## spinel zinc rhodium oxide, temperature: 900, bands: hse06, carriers: electrons, doping: 19
AMSET without the carriers' screening of phonons (r2SCAN's bands fitted to HSE06's, with spin-orbit coupling) results
S (AMSET, n<sub>e</sub> = 10¹⁹ cm⁻³, T = 900 K): -506 uV/K
maximum n-type power factor at 900 K (AMSET): 29.7 μW/(cm K²)
n-type PF_max at 900 K (AMSET, best axis): 29.7 μW/(cm K²)
n-type power factor anisotropy at 900 K (AMSET, best-axis peak over worst-axis value at the same doping): 1.0
maximum figure of merit zT under electron doping at 900 K using an assumed lattice thermal conductivity: 1.40

## Te<sub>5</sub>Se (P2/c)
DFT-r2SCAN results
bulk modulus: 11 GPa

## Fe<sub>4</sub>B<sub>6</sub>O<sub>13</sub> (Cc)
r2SCAN+U results
lowest optic-mode frequency ω<sub>opt</sub>,min: 72 cm^-1

## YRh(BO<sub>3</sub>)<sub>2</sub> (R-3)
DFT-HSE06 results
calculated min. direct gap: 4.02 eV

## Ge<sub>3</sub>SiS<sub>8</sub> (Cc)
a fit to the RPA's screening (on r2SCAN's bands) results
inverse screening length: 1.22 Å⁻¹

## Bi2SnSe4 (R-3m)
HSE06+D3 results
net magnetization: 0.00 Bohr magnetons per atom

## Li<sub>3</sub>Ti<sub>4</sub>O<sub>8</sub> (P-4m2)
DFT-PBEsol results
remark: the magnetic order is undecided
maximum local moment m<sub>max</sub>: 0.23 μ_B
saturation magnetic polarisation J<sub>s</sub>: 0.04 T
magnitude of the spin polarization at the Fermi level: 41 %
energy by which FM order is favored over the best competing order: -1 meV per magnetic atom

## RbBiMo2O8 (P21/c)
DFT-r2SCAN results
shear modulus G: 22 GPa
Young's modulus (Y): 56 GPa

## YAu (Cmcm)
DFT-r2SCAN results
transport spin polarization (negative if minority spins dominate): 0.00 %
lowest Drude plasma frequency in any crystal direction: 3.45 eV
maximum directional plasma frequency ω<sub>p</sub>,max: 4.11 eV
resistivity–MFP product: 15.9 10⁻¹⁶ Ω m²
resistivity–mean free path product along the most favorable axis: 13.9 10⁻¹⁶ Ω m²
highest ρλ among the transport axes: 18.1 10⁻¹⁶ Ω m²

## MgCdS<sub>2</sub> (P-4m2)
DFT-HSE06 results
calculated min. direct gap: 3.15 eV

## Y<sub>4</sub>ZrRh<sub>2</sub>N (C2/c)
DFT-PBEsol results
net magnetization: 0.00 Bohr magnetons per atom

## sodium nickel oxide (Pmmn)
r2SCAN+U results
bulk modulus: 117 GPa
observed: NaNiO2 (monoclinic Jahn-Teller distorted layered, C2/m): bulk modulus 119.6 GPa (290 K, high-pressure neutron powder diffraction)